formula & space group & case & method & remark & result & expt. \\
\hline
AgAuS & P2$_1$/m, monoclinic & - & r2SCAN+D3(BJ) & - & lattice constant a 4.090 Å; lattice constant b 5.929 Å; lattice constant c 5.749 Å; density 8.508 g/cm³; mean distance to the nearest neighbour 2.397 Å & AgAuS (petrovskaite): density 9.44 g/cm³ (X-ray density) \\
Sr2CaNi3O6 & Fmmm & - & PBE+U & - & lattice constant a 8.891 Å; lattice constant b 11.26 Å; lattice constant c 13.50 Å & - \\
Rb$_4$O$_8$ICl$_3$ & Imm2, orthorhombic & -1% uniaxial strain along [010] & r2SCAN & - & lattice constant a 6.476 Å; lattice constant b 15.51 Å; lattice constant c 6.496 Å; density 3.578 g/cm³; mean distance to the nearest neighbour 1.970 Å; shortest distance from O to its first shell of neighbours 1.573 Å & - \\
Mn3N & P6322 & - & PBEsol & - & lattice constant a 4.514 Å; lattice constant c 4.264 Å; density 7.891 g/cm³; mean distance to the nearest neighbour 1.871 Å & - \\
Ru$_3$CoNiAl$_5$ & P4mm, tetragonal & at 12 GPa & r2SCAN & - & lattice constant a 2.900 Å; lattice constant c 14.25 Å; density 7.700 g/cm³; mean distance to the nearest neighbour 2.485 Å; shortest distance from Ru to its first shell of neighbours 2.485 Å; longest distance from Ru to its first shell of neighbours 2.994 Å & - \\
Nd$_2$Co$_2$Al & Immm, orthorhombic & - & PBEsol & doubtful & lattice constant a 4.124 Å; lattice constant b 5.416 Å; lattice constant c 8.066 Å; density 7.987 g/cm³; mean distance to the nearest neighbour 2.611 Å; shortest distance from Co to its first shell of neighbours 2.483 Å & - \\
Ti3Te4 & C2/m & - & r2SCAN & - & lattice constant a 14.38 Å; lattice constant b 3.844 Å; lattice constant c 7.086 Å; density 6.373 g/cm³; mean distance to the nearest neighbour 2.754 Å; β of the conventional cell 119.5 ° & - \\
Ta$_3$Nb$_4$Fe & P4/mmm, tetragonal & no spin & PBEsol & - & lattice constant a 3.206 Å; lattice constant c 12.91 Å; density 12.14 g/cm³; mean distance to the nearest neighbour 2.761 Å & - \\
H$_2$MnO$_2$ & C2/m, monoclinic & -3% biaxial strain in the (001) plane & rev-vdW-DF2 & - & lattice constant a 5.550 Å; lattice constant b 3.218 Å; lattice constant c 4.734 Å; density 3.494 g/cm³; mean distance to the nearest neighbour 1.217 Å; shortest distance from H to its first shell of neighbours 0.980 Å & unstrained H2MnO2 (pyrochroite, P-3m1): density 3.25 g/cm³ \\
Ge7C & P-43m & -0.8% biaxial strain in the (111) plane & r2SCAN & - & lattice constant a 5.386 Å; density 5.533 g/cm³; mean distance to the nearest neighbour 2.221 Å; shortest distance from Ge to its first shell of neighbours 2.103 Å; longest distance from Ge to its first shell of neighbours 2.425 Å; strain normal to the (111) plane 0.332 % & - \\
GeSe$_2$ & I$\bar{4}$2d, tetragonal & -1.5% biaxial strain in the (110) plane & HSE06 & - & lattice constant a 6.012 Å; lattice constant c 9.375 Å; density 4.522 g/cm³; mean distance to the nearest neighbour 2.365 Å; shortest distance from Ge to its first shell of neighbours 2.365 Å; longest distance from Ge to its first shell of neighbours 2.367 Å & unstrained GeSe2 (I-42d): a = 5.731, c = 9.691 Å (powder X-ray diffraction); unstrained GeSe2 (orthorhombic): density 4.345 g/cm³ \\
Sr$_3$SnTe$_4$ & Pmm2, orthorhombic & -1% uniaxial strain along [001] & HSE06 & - & lattice constant a 4.686 Å; lattice constant b 13.30 Å; lattice constant c 4.677 Å; density 5.081 g/cm³; mean distance to the nearest neighbour 3.240 Å; shortest distance from Sn to its first shell of neighbours 3.079 Å & - \\